Simulation summary

SSe3Sn3Te2, two-dimensional (2D) nanosheet; r²SCAN+rVV10 (remark: doubtful); electron affinity χ: 5.6 eV
Co2Ga2Hf [I4/mmm, #139], uniaxially strained by -1% along [001]; DFT (PBEsol); length of lattice vector a: 3.847 Å; unit cell dimension c: 9.543 Å; density: 10.25 g cm⁻³; average nearest-neighbour interatomic distance: 2.412 Å; minimum distance from Hf to its nearest neighbors: 2.962 Å; longest center-to-vertex distance in the Hf coordination polyhedron: 3.065 Å
chalcostibite CuSbS2 [Pnma], +0.8% biaxial strain in the (001) plane; MACE-MPA-0+D3(BJ) (machine-learned potential); mean atomic volume: 20 Å³ per atom; vs measured: unstrained CuSbS2 (Pnma): volume = 20.70 Å³/atom (diffraction)
SnGe [P63/mmc]; revTPSS (remark: doubtful: it relaxed to a cell whose proportions differ from the given one's by over 8%); total DOS at the Fermi energy: 0.521 states/eV per atom; mean carrier speed at the Fermi energy: 10.79 10⁵ m/s; ΔE (vs. C2/m phase): 65.82 meV atom⁻¹
Ba2TiMnO6 [P4/mmm]; DFT (PBEsol) (remark: not the ground state; doubtful); density of states within about 0.2 eV of the Fermi energy: 0.168 states/eV per atom; near-E_F spin polarization: 97.96 %
InN4Sc2Y [Pmmm, #47], (100)-plane biaxial strain: +1%; DFT (PBEsol); longest center-to-vertex distance in the N coordination polyhedron: 2.359 Å; (100) out-of-plane strain: -0.493 %
SiGe [P21/m], +2% biaxial strain in the (001) plane; GW (G0W0 from PBEsol); calculated lowest direct band-gap energy E_dir: 0.806 eV
C8Hf4W3Zr [Cm, #8], (001) in-plane biaxial strain of +2.4%, no out-of-plane cell relaxation; DFT (PBEsol) (remark: doubtful); total energy per atom referenced to zero strain: 27.89 meV atom⁻¹
ordered Ta0.5Nb0.5O2 [Cmmm, #65], external pressure of 10 GPa; DFT (PBEsol); density of states within about 0.2 eV of the Fermi energy: 0.445 states/eV per atom
BaCsI3 [Pnma, #62], uniaxially strained by -1.5% along [001]; HSE06@PBE; calculated bandgap: 4.7 eV
PdNiSi2 [Pmc21]; r2SCAN meta-GGA; mean atomic volume: 13 Å³ per atom
orthorhombic perovskite calcium manganite; PBE+U (remark: not the ground state); net magnetization: 0.6 Bohr magnetons per atom